Cs2KGeF7 in P4/mbm
functional: r2SCAN meta-GGA
average volume per atom: 19.0 Å³/atom

monoclinic AlRhV₂O₈ in Cm
functional: HSE06 hybrid DFT
calculated band-gap energy: 1.94 eV

thiogallate-type CdAl₂S₄
functional: r2SCAN meta-GGA
average volume per atom: 22.7 Å³/atom
lab value: volume = 22.82 Å³/atom (diffraction)

orthorhombic MoO₂S in Amm2
functional: r2SCAN+D4
E_f: -1.37 eV per atom

hexagonal YbH₂ in P6̄2m
functional: r2SCAN meta-GGA
crystal density: 8.91 g/cc
decomposition energy (negative if stable): 8 meV/atom
atomisation energy per atom: 2.94 eV per atom
lab value: YbH2 (β): density = 8.02 g/cm³ (X-ray)

SnSbSF3 in Pm
functional: HSE06 hybrid DFT
calculated Eg (direct): 3.22 eV

grumiplucite (Bi₂HgS₄)
functional: r2SCAN+D4
average volume per atom: 25.6 Å³/atom
lab value: volume = 25.32 Å³/atom (diffraction)

c-BAs, temperature: 300
functional: r2SCAN meta-GGA
c-axis lattice thermal conductivity at 300 K from the Boltzmann transport equation with r2SCAN: 1409.03 W m-1 K-1
lab value: thermal conductivity = 1500 W/(m K) (295 K, nanosecond TDTR)